Simulation summary

bismuth zinc oxyborate in Pba2, orthorhombic / r2SCAN0 / calculated Eg^dir 4.97 eV
wurtzite aluminium nitride in P63mc, hexagonal / PBE+D3 / atomic volume 10.4 A^3/atom [experimental value: volume 10.43 Å³/atom (diffraction)]
CdI2-type iron diiodide / r2SCANh / calculated band gap Eg 2.32 eV
GdPt in Pnma, orthorhombic / DFT (PBE) / E_form -1.22 eV atom⁻¹ [experimental value: formation enthalpy -218.6 kJ/mol (powder, direct synthesis calorimetry)]
K3Nb2AsSe11 in Cc, monoclinic / revPBE / unit-cell parameter a 15.654 angstrom / b-axis length 14.005 angstrom / c lattice constant 10.415 angstrom / crystallographic angle β 97.96 deg
CaSiN2 in Pbca, on the r2SCAN structure / HISS / calculated band gap Eg 5.47 eV [experimental value: optical gap 4.16 eV (orthorhombic, approximate value, diffuse reflection spectrum)]
fluorite-type lutetium dihydride / r2SCANh / atomic volume 10.4 A^3/atom [experimental value: volume 10.62 Å³/atom (diffraction)]
AuTeI in P21/c, monoclinic / rVV10 / atomic volume 33.8 A^3/atom [experimental value: volume 32.36 Å³/atom (diffraction)]